Computed values

Q: What does GGA-PBEsol give for VMoN$_{2}$ (P$\bar{3}$m1, trigonal)?
A: The V/N is 9.1 Å³ per atom.

In the lab, GaN (F-43m) shows a highest zone-centre phonon of 552 cm⁻¹.
Task: estimate the PBE+D3 result for zinc-blende GaN (F-43m) (remark: without LO-TO splitting).
Answer: highest optical phonon frequency at Γ 530 cm⁻¹